First-principles data

Fe2Ti [C2/m, #12]
functional: PET-OMat-S (machine-learned potential)
remark: not the ground state
volume per atom: 12.9 Å3/atom
experimental value: Fe2Ti (P63/mmc): volume = 12.89 Å³/atom (diffraction)

beta-manganese dioxide [P42/mnm, #136]
functional: DFT (PBE)
remark: not the ground state
volume per atom: 9.5 Å3/atom
experimental value: volume = 9.24 Å³/atom (diffraction)

AlGa3N4 [Pm, #6]
functional: DFT (PBEsol)
volume per atom: 11.1 Å3/atom

β-copper(I) chloride, -3% isotropic strain within the (0001) plane
functional: PET-OMat-S (machine-learned potential)
volume per atom: 19.2 Å3/atom
experimental value: unstrained CuCl (P63mc): volume = 21.25 Å³/atom (diffraction)

Cd3S3SeZn [R3m, #160]
functional: PET-OMat-S (machine-learned potential)
volume per atom: 25.4 Å3/atom

GaSeTeTl [P4/mbm, #127]
functional: DFT-LDA
volume per atom: 26.9 Å3/atom

scheelite-type lead tungstate [I41/a, #88], at 6 GPa
functional: DFT (PBE)
volume per atom: 14.5 Å3/atom
experimental value: PbWO4 (I41/a) at ambient pressure: volume = 14.81 Å³/atom (290 K, diffraction)

Mo2Nb [Fmmm, #69]
functional: DFT (PBE)
volume per atom: 16.5 Å3/atom

Cd4Hg2SeTe5 [P3m1, #156]
functional: DFT (PBEsol)
volume per atom: 33.3 Å3/atom

GeNi4O8Ti [F-43m, #216], +0.75% isotropic strain within the (111) plane
functional: DFT (PBEsol)
volume per atom: 10.0 Å3/atom

SiO2 [Fd-3m]
functional: optB88-vdW
volume per atom: 17.2 Å3/atom
experimental value: volume = 15.04 Å³/atom (diffraction)

Ge2InScTe5 [P3m1, #156], at 2 GPa
functional: optB88-vdW
volume per atom: 29.1 Å3/atom

hexagonal lanthanum oxide, -3% isotropic strain within the (0001) plane
functional: revPBE
volume per atom: 16.6 Å3/atom
experimental value: unstrained La2O3 (Ia-3): volume = 18.62 Å³/atom (diffraction)

MgSe2Sn [P4mm, #99]
functional: rev-vdW-DF2
volume per atom: 27.3 Å3/atom

In3Sn [Pmmn]
functional: MACE-MPA-0 (machine-learned potential)
volume per atom: 27.5 Å3/atom

BrIK2 [P4/mmm, #123]
functional: RPBE
volume per atom: 40.8 Å3/atom